First-principles data

Pt2Mo-type VNi2 in Immm, -0.8% biaxial strain in the (001) plane; r2SCAN; average volume per atom: 11.0 Å3/atom [expt.: unstrained VNi2 (Immm): volume 11.57 Å³/atom (diffraction)]
ordered Cd$_2$Se$_{0.5}$S$_{0.5}$Po in I-4; rVV10; average volume per atom: 33.5 Å3/atom
LuIn2Te2S2 in Cm; PBEsol; average volume per atom: 26.9 Å3/atom
AlCTa$_2$ MAX phase in P6$_3$/mmc; PBEsol; average volume per atom: 14.1 Å3/atom
ordered Ag$_2$AuTa$_{0.5}$Nb$_{0.5}$S$_4$ in P-4m2, -3% biaxial strain in the (001) plane; HSE06; average volume per atom: 26.7 Å3/atom
As$_3$HgO$_6$Tl in R3; vdW-DF; average volume per atom: 20.5 Å3/atom
CaSn2 in P-3m1; r2SCAN; average volume per atom: 30.4 Å3/atom
tetragonal AsCa2PRb2 in #99; vdW-DF3-opt1; average volume per atom: 32.6 Å3/atom
ordered TiPdZnIn$_{0.5}$Al$_{0.5}$ in P-4m2; HSE06; average volume per atom: 15.7 Å3/atom
Co$_2$MgMn in P4/mmm, -2.25% biaxial strain in the (001) plane; PBEsol; average volume per atom: 11.8 Å3/atom
TiGeN2O in Cc; vdW-DF3-opt2; average volume per atom: 15.4 Å3/atom
Al5PAs4 in Imm2; HISS+SOC; average volume per atom: 22.2 Å3/atom
AgSe$_4$Sr$_2$Y in P2/m, at 4 GPa; PBEsol; average volume per atom: 24.6 Å3/atom
Mg4ZnSe5 in R3m, +1.5% uniaxial strain along [1-100]; HSE06; average volume per atom: 25.9 Å3/atom
B$_4$VY in P6/mmm; PBEsol; average volume per atom: 9.5 Å3/atom
cubic AsB in F-43m, -3% uniaxial strain along [001]; PET-MAD-S 1.6 (machine-learned potential); average volume per atom: 13.5 Å3/atom [expt.: unstrained AsB (F-43m): volume 13.63 Å³/atom (diffraction)]